Simulation summary

r2SCAN meta-GGA gives K2NiP (No. 63) a volume of 27.6 A^3/atom. r2SCAN meta-GGA gives Ti2Ta2Al2C5 (No. 166) a volume of 11.3 A^3/atom. r2SCAN meta-GGA predicts that TbThAl4 (No. 191) has a volume of 21.8 A^3/atom. HSE06 hybrid DFT gives Tl2Ge2SiO5 (No. 5) a volume of 19.6 A^3/atom. r2SCAN+rVV10 predicts that ThRu3Si2 (No. 191) has a volume of 16.2 A^3/atom. r2SCAN+rVV10 predicts that Si(HPO3)2 (No. 147) has a volume of 10.1 A^3/atom. DFT (PBE) predicts that La3Mg (Pm-3m) has a volume of 33.7 A^3/atom. r2SCAN meta-GGA predicts that CsScO2 (No. 166) has a volume of 16.1 A^3/atom. r2SCAN meta-GGA predicts that Sr3AuH5 (No. 63) has a volume of 17.1 A^3/atom. r2SCAN+rVV10 gives RuAsSe (No. 14) a volume of 17.6 A^3/atom. Measurements on La (Fm-3m) find a volume of 37.30 Å³/atom (diffraction). r2SCAN meta-GGA predicts that fcc La (No. 225) (spin-restricted) has a volume of 36.9 A^3/atom. r2SCAN meta-GGA predicts that ordered HfVAs0.5P0.5 (No. 65) has a volume of 15.6 A^3/atom.